DFT results

Compound, Symmetry, Theory, Bulk modulus [GPa], measured
Hf5Sb3, I4/mcm, DFT-LDA, 135, -
MgAl2GeP4, I-4, DFT (r2SCAN), 81, -
LiTi3O4, #162, DFT (r2SCAN), 127, -
TaN, Pm, DFT (r2SCAN), 343, TaN (phase not stated): bulk modulus 288 GPa
HfTaMoO6, #102, r2SCAN+U+rVV10, 232, -
Sc4TiTaC5, #8, DFT (r2SCAN), 162, -
Zr5CSb3, #62, DFT (r2SCAN), 104, -
Ra2Zr6N9, #2, DFT (r2SCAN), 142, -
NbOsSi2, #55, DFT (r2SCAN), 235, -
B20 CoSi, P213, DFT (PBEsol), 242, bulk modulus 207 GPa
W2N3, #193, DFT (r2SCAN), 287, -
SrPt3O6, #65, DFT (r2SCAN), 201, -
RhPdCu2ZnAl3, #99, DFT (r2SCAN), 161, -
CaIr2Si2, P4/nmm, DFT (r2SCAN), 165, -
SrHf20S12, P2/m, DFT (PBEsol), 117, -
HfS2, P63mc, r2SCAN+D4, 34, HfS2 (P-3m1): bulk modulus 31.9 GPa